According to r2SCAN meta-GGA, ZrSiC2 (P3m1, trigonal) has a mean atomic volume of 13 Å³ per atom. According to TASK, CrRh4NiAl2 (P4/mmm) has a near-Fermi-level density of states (DOS, window half-width ≈ 0.2 eV) of 0.952 states/eV per atom, a spin polarization around the Fermi energy of -1.38 % and a largest on-site spin moment of 3.268 Bohr magnetons. At the optB86b-vdW level, Ti3TaTl2C2 (titanium tantalum thallium carbide) (P3m1, trigonal) shows a calculated band gap of 0.0 eV. According to r2SCAN meta-GGA, Sn2Ge5Se7 (R-3m) (+1.5% biaxial strain in the (0001) plane) has a ΔE vs. the undeformed cell of 3.064 meV/atom and a mean in-plane normal stress in the tension-positive convention of 1.459 GPa. According to vdW-DF-cx, ZrRhGa (P-6m2) has a near-Fermi-level density of states (DOS, window half-width ≈ 0.2 eV) of 0.754 states/eV per atom, a mean Fermi speed of 4.420 10⁵ m/s and a relative total energy (P-62m phase taken as zero) of 94.96 meV/atom. At the PBEsol+D3(BJ) level, Sb4O2S2TeSe (P-1) (P-1 order with 100% unlike pairs) (remark: doubtful: it includes the strain energy of another functional's geometry) shows an E − E(Cm ordering) of 0.441 meV/atom. At the r²SCAN+D3(BJ) level, C20H28F2O4 (P2_1/c, monoclinic) shows a bulk modulus K of 11 GPa. At the HSE06 hybrid DFT level, Cu3PSe4 (Pmn21) (-3% biaxial strain in the (001) plane) shows a calculated direct gap E_g,dir of 1.292 eV. In experiments on unstrained Cu3PSe4 (Pmn21), the band gap is 1.4 eV (powder, 295 K, diffuse reflectance).